First-principles data

matteuccite (NaHSO4·H2O) by HSE => computed band gap E_g 7.40 eV
tetragonal potassium copper nickel oxide KCuNiO3 in P4122, No. 91 by r²SCAN => formation energy from the elements -1.12 eV per atom
orthorhombic RbFe2O3(OH) in Ama2, No. 40 by GGA-PBE => mass per unit volume 3.55 g/cm^3, decomposition energy ΔE_d (compound minus competing phases) -5 meV atom⁻¹, energy of cohesion 4.52 eV per atom
monoclinic rubidium lutetium tungsten oxide RbLuW2O8 in C2/c, No. 15 by HSE => computed direct gap E_g^dir 5.16 eV, computed band gap with SOC 5.08 eV, mass per unit volume 7.92 g/cm^3
inverse spinel CuGa2O4 in Imma by r²SCAN => net spin moment 0.00 μ_B/atom
tetragonal sodium lithium fluoride NaLi4F5 in I4/mmm, No. 139 by r²SCAN => formation energy from the elements -3.08 eV per atom
tetragonal magnesium metavanadate (MgV2O6) in I4/mmm, No. 139 by r²SCAN+U => formation energy from the elements -2.49 eV per atom [expt.: MgV2O6 (C2/m): formation enthalpy = -2200.5 kJ/mol (298 K)]
rhombohedral Sc2PtAl3 intermetallic in R-3m, No. 166 by r²SCAN => average volume per atom 17.2 Å3/atom
orthorhombic ReRu intermetallic in Pmma, No. 51 by PBEsol, fully quasi-harmonic => fully quasi-harmonic average linear thermal expansivity at 300 K using the PBEsol functional 5.6 10⁻⁶/K
Mn2SiO4 in Fd-3m by r²SCAN+U => formation energy from the elements -2.46 eV per atom [expt.: Mn2SiO4 (Pnma): formation enthalpy = -1730.5 kJ/mol (298 K)]
tetragonal manganese iron carbide MnFe7C in I4mm, No. 107 by r²SCAN => mass per unit volume 7.45 g/cm^3, energy of cohesion 4.75 eV per atom, electronic density of states at the Fermi level N(E_F) 0.676 per eV per atom
Mg2V2O5(OH)3 in P1 by r²SCAN+D3 => net spin moment 0.07 μ_B/atom
PrPt2 in Fd-3m by GGA-PBE (remark: 4f moments left out) => net spin moment 0.00 μ_B/atom
tetragonal titanium difluoride (TiF2) in P42/mnm, No. 136 by r²SCAN+U => mass per unit volume 3.56 g/cm^3, decomposition energy ΔE_d (compound minus competing phases) 83 meV atom⁻¹ [expt.: TiF2 (phase not stated): density = 3.79 g/cm³ (powder, 298 K)]
orthorhombic Li2Ga intermetallic in Cmcm, No. 63 by r²SCAN => net spin moment 0.00 μ_B/atom
antifluorite Li2Te in Fm-3m by GGA-PBEsol => band gap temperature coefficient near 300 K at fixed lattice -0.440 meV/K, optical dielectric constant ε_∞ (PBEsol) 5.1, static dielectric constant (PBEsol) 8.8, mean polar-mode phonon energy ħω from DFT-PBEsol 40 meV
CuHf2N3 in Cmcm by HSE => net spin moment 0.00 μ_B/atom
monoclinic Tl3Fe2Br2Cl7 in Cm, No. 8 by r²SCAN+U+rVV10 => formation energy from the elements -1.05 eV per atom
orthorhombic NaAuSn intermetallic in Pnma, No. 62 by r²SCAN => net spin moment 0.00 μ_B/atom
trigonal Y2GeIBr in P3m1, No. 156 by GGA-PBE => formation energy from the elements -1.38 eV per atom
cubic germanium(IV) fluoride (GeF4) in I-43m, No. 217 by r²SCAN+rVV10 => average volume per atom 14.6 Å3/atom [expt.: volume = 16.50 Å³/atom (diffraction)]
monoclinic LiBAs2 in Pm, No. 6, no spin by r²SCAN => shear elastic modulus 37 GPa, elastic modulus 91 GPa
MnPd5Au2 in P4/mmm by r²SCAN => Au d-band centre (occupied states only) -4.16 eV
hcp osmium by GGA-PBE => shear elastic modulus 262 GPa, elastic modulus 645 GPa [expt.: shear modulus = 275.2 GPa (single crystal, Hill average of measured single-crystal constants), Young's modulus = 620 GPa (hexagonal, 298 K)]